Simulation summary

r-BN in R3m by rVV10 → second-order elastic constant C33 40.17 GPa, second-order elastic constant C44 5.02 GPa
trigonal elemental selenium by PBE → second-order elastic constant C33 70.31 GPa, second-order elastic constant C44 11.84 GPa, ν_VRH 0.225; vs measured: C33 74.1 GPa (hexagonal, single crystal, 300 K), C44 18.3 GPa (single crystal), Poisson's ratio 0.27
Cd2ZnSe3 in P3m1 by LDA → second-order elastic constant C33 103.2 GPa, second-order elastic constant C44 16.85 GPa, ν_VRH 0.352, polycrystalline P-wave velocity 3.876 km s⁻¹, shear sound speed (polycrystalline) 1.851 km s⁻¹, Debye temperature derived from elastic moduli 210.5 K
GeSi5 in P3m1 by LDA → second-order elastic constant C33 196.1 GPa, second-order elastic constant C44 58.43 GPa, ν_VRH 0.219, empirically estimated Vickers hardness 9.729 GPa, polycrystalline P-wave velocity 7.773 km s⁻¹, shear sound speed (polycrystalline) 4.663 km s⁻¹
ordered Sc0.5In0.5N in P4/mmm by PW91 → second-order elastic constant C33 278.1 GPa, second-order elastic constant C44 126.3 GPa
MgGeN2 (magnesium germanium nitride) in P3m1 by r2SCAN → second-order elastic constant C33 290.5 GPa, second-order elastic constant C44 60.30 GPa, ν_VRH 0.269, polycrystalline P-wave velocity 7.568 km s⁻¹, shear sound speed (polycrystalline) 4.256 km s⁻¹, Debye temperature derived from elastic moduli 616.8 K
Al2PAs in P-4m2 by LDA → second-order elastic constant C33 122.7 GPa, second-order elastic constant C44 59.35 GPa, ν_VRH 0.262, empirically estimated Vickers hardness 6.949 GPa, polycrystalline P-wave velocity 6.740 km s⁻¹, shear sound speed (polycrystalline) 3.828 km s⁻¹
PdPtF6 in R-3 by PBE → second-order elastic constant C33 67.23 GPa, second-order elastic constant C44 4.54 GPa
Cd3SeTe2 in I-4m2 by LDA → second-order elastic constant C33 60.45 GPa, second-order elastic constant C44 21.59 GPa, ν_VRH 0.359, polycrystalline P-wave velocity 3.430 km s⁻¹, shear sound speed (polycrystalline) 1.608 km s⁻¹, Debye temperature derived from elastic moduli 171.3 K
4H-stannic sulfide in P63mc by PBE+D3(BJ) → second-order elastic constant C33 30.18 GPa, second-order elastic constant C44 11.21 GPa
GaAl2P3 in P3m1 by PBEsol → second-order elastic constant C33 169.2 GPa, second-order elastic constant C44 42.24 GPa
Bi2Te3 (dibismuth tritelluride) in R-3m by PBE+D3(BJ) → second-order elastic constant C33 50.65 GPa, second-order elastic constant C44 35.38 GPa, ν_VRH 0.246; vs measured: C33 47.68 GPa (single crystal, 300 K), C44 27.4 GPa (at room temperature, on a single crystal)